Simulation summary

At the PBEsol level, CuZnGaSb$_{2}$ (Pmmm, #47) (remark: doubtful: it includes the strain energy of another functional's geometry) shows an energy of formation of 0.2 eV per atom.
According to PBEsol, caesium hexafluorosilicate (Cs$_{2}$SiF$_{6}$) (Fm-3m, #225) has a volume of 19 Å³ per atom. When it is measured, the volume is 19.52 Å³/atom (diffraction).
At the BLYP level, Hf2WVO8 (Cmmm) shows a net moment of 0.2 μB per atom.
According to SevenNet-0 (machine-learned potential), ordered Sc$_{0.5}$Al$_{0.5}$N (Fd-3m, #227) has an energy relative to the P4/mmm order of -81.11 meV/atom.